{"formula": "Ga2AlAs2Bi", "sg": "P3m1", "xc": "GAM", "lowest q = 0 optical phonon frequency ν_opt (minus sign if imaginary) [cm⁻¹]": 29.63}
{"formula": "UAsS", "sg": "P4/nmm", "xc": "DFT (PBEsol)", "isotropic aggregate VS [km s⁻¹]": 2.543, "Debye temperature from elastic constants [K]": 314.7}
{"formula": "WSb2", "sg": "Pa-3", "xc": "LAK", "near-Fermi-level density of states (DOS, window half-width ≈ 0.4 eV) [states/eV per atom]": 1.316, "energy relative to the Pnnm phase [meV/atom]": 433.3}
{"formula": "Hf5Co4Ge", "sg": "P4/mmm", "xc": "DFT (LDA)", "remark": "doubtful", "net spin moment [Bohr magnetons per atom]": 0.00}
{"formula": "SrGa2P2", "sg": "P63/mmc", "xc": "GW (G0W0 from HSE06)", "calculated minimum direct band gap [eV]": 1.455}
{"formula": "Sn4AtI7", "sg": "Cm", "xc": "r2SCAN+rVV10", "formation enthalpy [eV per atom]": -0.78}
{"formula": "TiGe2SiO8", "sg": "Cmmm", "xc": "MACE-MPA-0 (machine-learned potential)", "remark": "without LO-TO splitting", "highest phonon wavenumber at q = 0 (without LO–TO splitting) [cm⁻¹]": 834}
{"formula": "PtPd3Ge4", "sg": "Pm", "case": "+3.38% shear deformation between [100] and [010]", "xc": "DFT (r2SCAN)", "avg. NN distance rNN [Å]": 2.488, "d_min(Pt–first shell) [Å]": 2.483, "distance from Pt to its farthest first-shell neighbor [Å]": 3.010}
{"formula": "Ag2HgSiSe4", "sg": "I-42m", "xc": "CAM-B3LYP", "calculated minimum direct band gap [eV]": 3.450}
{"formula": "Na2CdGeSe2Te2", "sg": "Fmm2", "xc": "DFT (r2SCAN)", "mean atomic volume [Å³/atom]": 32.5}
{"formula": "Sc3SiS2", "sg": "Immm", "case": "+0.5% equibiaxial strain in (001)", "xc": "hybrid DFT (HSE06)", "calculated band gap [eV]": 0.00}
{"formula": "MgCdSSe", "sg": "R3m", "case": "+0.75% uniaxial strain along [0001]", "xc": "DD-r2SCANH", "calculated minimum direct band gap [eV]": 2.857}
{"formula": "Sr3AsClBr2", "sg": "P4/mmm", "case": "+1% equibiaxial strain in (001)", "xc": "TASK", "reciprocal of the direction-averaged inverse hole effective mass [m₀]": 0.528}
{"formula": "Na4LiI5", "sg": "R-3m", "case": "+2% equibiaxial strain in (11-20)", "xc": "DFT (PBEsol)", "reciprocal of the direction-averaged inverse hole effective mass [m₀]": 0.800, "total energy per atom referenced to zero strain [meV/atom]": 2.365, "average of the two in-plane principal stresses (tension taken as positive) [GPa]": 0.603}
{"formula": "Mg3NbAu4", "sg": "P4/mmm", "xc": "DFT (r2SCAN)", "formation enthalpy [eV per atom]": -0.46}
{"formula": "Nb2CoAl4", "sg": "Cm", "case": "NSP calculation", "xc": "r2SCAN+rVV10", "remark": "doubtful: it includes the strain energy of another functional's geometry", "energy relative to the ferromagnetically initialized state [meV per Co atom]": 232.0}
{"formula": "CH7N3O3", "sg": "P21/c", "xc": "r2SCAN+D3(BJ)", "mean atomic volume [Å³/atom]": 8.1}
{"formula": "C14H18Br2I2N2", "sg": "P-1", "xc": "DFT (r2SCAN)", "lattice parameter b [Å]": 8.379, "c [Å]": 8.627, "density [g/cm^3]": 2.115, "avg. NN distance rNN [Å]": 1.290, "experiment": "a = 7.578, b = 8.261, c = 8.58 Å (single crystal, 120 K, single-crystal X-ray diffraction, on the paper's own axes)"}
{"formula": "Sr4Sc2C", "sg": "I41/amd", "xc": "MS-PBEl", "remark": "doubtful: it includes the strain energy of another functional's geometry", "formation enthalpy [eV per atom]": 0.53}
{"formula": "Ti2TaV3C4", "sg": "P-3m1", "xc": "DFT (PBEsol)", "remark": "without LO-TO splitting", "highest phonon wavenumber at q = 0 (without LO–TO splitting) [cm⁻¹]": 686}
{"formula": "Mn3Fe2Co2", "sg": "Fmmm", "case": "+2.4% uniaxial strain along [001]", "xc": "DFT (r2SCAN)", "mean atomic volume [Å³/atom]": 12.9}
{"formula": "SrScAg2Ga2", "sg": "P-3m1", "xc": "hybrid DFT (HSE06)", "calculated band gap [eV]": 0.00}
{"formula": "CaCu2O3", "sg": "Cmmm", "xc": "hybrid DFT (HSE06)", "near-Fermi-level density of states (DOS, window half-width ≈ 0.2 eV) [states/eV per atom]": 0.234}
{"formula": "Au2AlGaS4", "sg": "I222", "xc": "r2SCAN+D3(BJ)", "formation enthalpy [eV per atom]": -0.73}
{"formula": "La4ZnCdAs8", "sg": "I-42m", "case": "uniaxially strained by +1% along [100]", "xc": "DFT (PBEsol)", "near-Fermi-level density of states (DOS, window half-width ≈ 0.4 eV) [states/eV per atom]": 0.278, "total energy per atom referenced to zero strain [meV/atom]": 0.942, "uniaxial tensile stress (negative in compression) [GPa]": 1.261}
{"formula": "Al4GaN5", "sg": "I-4m2", "xc": "PET-OMAD-S+D3(BJ) (machine-learned potential)", "remark": "without LO-TO splitting", "highest phonon wavenumber at q = 0 (without LO–TO splitting) [cm⁻¹]": 839}
{"formula": "TaWTi3C5", "sg": "R3m", "xc": "DFT (r2SCAN)", "density [g/cm^3]": 9.074, "avg. NN distance rNN [Å]": 2.177, "a [Å]": 3.086, "c [Å]": 37.84, "mean distance d_avg of the 6 nearest atoms from the Ta site [Å]": 2.204}
{"formula": "MnFe2Sn", "sg": "P4/mmm", "case": "lattice fixed to that of MnFe2Al", "xc": "TASK", "near-Fermi-level density of states (DOS, window half-width ≈ 0.4 eV) [states/eV per atom]": 0.729, "spin polarization near EF [%]": -28.03, "max. atomic spin moment ms [μB]": 3.555}
{"formula": "Lu2ScAlO6", "sg": "C2/m", "xc": "DFT (PBEsol)", "reciprocal of the direction-averaged inverse hole effective mass [m₀]": 1.200, "Hill shear modulus [GPa]": 72.20, "aggregate Young's modulus Y (VRH) [GPa]": 191.4, "Voigt-Reuss-Hill Poisson ratio ν_VRH": 0.326, "longitudinal sound speed in the polycrystalline material [km s⁻¹]": 5.972}
{"formula": "AgKMnTe2", "sg": "I-4m2", "xc": "SevenNet-l3i5 (machine-learned potential)", "bulk modulus [GPa]": 20}
{"formula": "La2InTe", "sg": "R-3m", "xc": "WC", "near-Fermi-level density of states (DOS, window half-width ≈ 0.2 eV) [states/eV per atom]": 0.608, "avg. Fermi velocity vF [10⁵ m/s]": 3.809}
{"formula": "V4Rh4As3P", "sg": "Pm", "xc": "DFT (PBEsol)", "mean atomic volume [Å³/atom]": 13.7}